SrPbTi2O6 (P4/mmm, #123), biaxially strained by -1% in the (001) plane | DFT-LDA | calculated bandgap energy: 1.8 eV [experiment: Pb0.5Sr0.5TiO3 (alloy): optical gap = 3.55 eV (film)]
Co2AgPd (P2/m, #10), under uniaxial strain of -0.5% in the [001] direction | GGA-PBEsol | calculated bandgap energy: 0.0 eV
RbFeCl3 (P6_3/mmc, #194), biaxially strained by -1% in the (0001) plane | HSEsol | calculated bandgap energy: 2.9 eV
Sn2SeCTe5 (P3m1, #156), lattice parameters set to Ge2SeCTe5 values | HSEsol | calculated bandgap energy: 0.0 eV
ZrTiVN3 (P3m1, #156), under uniaxial strain of -0.8% in the [1-100] direction | GGA-PBE | calculated bandgap energy: 0.0 eV
Cd3STe2 (I-4m2, #119), biaxially strained by +1% in the (100) plane | HSE | calculated bandgap energy: 1.3 eV
thallium indium disulfide-III | AM05 | calculated bandgap energy: 0.2 eV [experiment: TlInS2 (layered, C2/c): band gap = 2.28 eV (fundamental absorption edge)]
Bi2TiAlO6 (P4/mmm, #123) | PBE+U | calculated bandgap energy: 0.0 eV
ordered Ga0.75Al0.25P (Amm2, #38), biaxially strained by +1.5% in the (001) plane | GGA-PBEsol | calculated bandgap energy: 1.3 eV
La2BiAlO6 (P4/mmm, #123) | RPBE | calculated bandgap energy: 0.0 eV
Cs2YAsSe (P-6m2) | PBEsol0 | calculated bandgap energy: 0.9 eV
ScCu2InO4 (C2/m, #12) | HSE | calculated bandgap energy: 2.5 eV
Zn4InGaO7 (P6_3/mmc, #194), biaxially strained by +2.4% in the (0001) plane | HSE03 | calculated bandgap energy: 2.3 eV [experiment: Zn4InGaO7 (amorphous): optical gap = 2.85 eV (298 K, nominal target composition, film Zn content differs, Tauc plot)]
6H-zinc sulphide (P6_3mc, #186) | PBE0@PBE | calculated bandgap energy: 3.9 eV [experiment: band gap = 3.84 eV (6H)]
Li5Cl4Br (I4/mmm), at 8 GPa | HSE03 | calculated bandgap energy: 7.3 eV
LiBiO3 (lithium bismuthate) (R-3c, #167), lattice parameters set to LiNbO3 values | PBE0@PBE | calculated bandgap energy: 3.0 eV [experiment: unstrained LiBiO3 (Pccn): optical gap = 1.63 eV (diffuse reflectance)]
AgAl3 (P4/mmm, #123), lattice parameters set to CuAl3 values | GGA-PBE | calculated bandgap energy: 0.0 eV
HfWSi2O8 (C2/m, #12) | HSEsol | calculated bandgap energy: 0.0 eV
beta-lithium nitride, biaxially strained by +2.25% in the (10-10) plane | HSE06@PBE | calculated bandgap energy: 2.3 eV [experiment: unstrained Li3N (P6/mmm): band gap = 2.2 eV (300 K)]
NbWB2 (Amm2) | GGA-PBEsol | calculated bandgap energy: 0.0 eV
ZrWO5 (Pmn21), +3.6% biaxial strain in the (010) plane | HSE06@PBE (remark: doubtful: the cell's symmetry or starting geometry may have kept it from a lower structure) | calculated bandgap energy: 1.9 eV
MoSTe (R3m, #160) | PBE0@PBE | calculated bandgap energy: 1.4 eV
CdHgAsCl (P3m1) | HSE | calculated bandgap energy: 0.0 eV
ordered W0.5Mo0.5SSe (P3m1, #156), under uniaxial strain of +2% in the [11-20] direction | TASK | calculated bandgap energy: 0.0 eV [experiment: W0.5Mo0.5SSe (alloy, P63/mmc): optical gap = 1.74 eV (nanostructure, UV-Vis absorbance)]
MoAlN (P4/nmm) | optB86b-vdW | calculated bandgap energy: 0.0 eV
chalcopyrite copper gallium selenide (I-42d, #122) | HSE | calculated bandgap energy: 1.1 eV [experiment: band gap = 1.68 eV (chalcopyrite, 300 K)]
Ba2TiSnO6 (Pmm2, #25) | GW (G0W0 from PBE) | calculated bandgap energy: 3.0 eV
Ba2SrSn3O9 (P4/mmm, #123) | r²SCAN | calculated bandgap energy: 1.3 eV
cubic potassium tetrahydroborate (F-43m, #216), under uniaxial strain of +2% in the [110] direction | GGA-PBE | calculated bandgap energy: 6.2 eV
Be3CS (P3m1, #156) | GW (G0W0 from PBE) | calculated bandgap energy: 2.1 eV
Ca2ZrPbO6 (P4/mmm, #123) | GGA-PBE | calculated bandgap energy: 1.8 eV
LiNaClBr (R3m), +1.5% biaxial strain in the (0001) plane | PBE0@PBE | calculated bandgap energy: 6.4 eV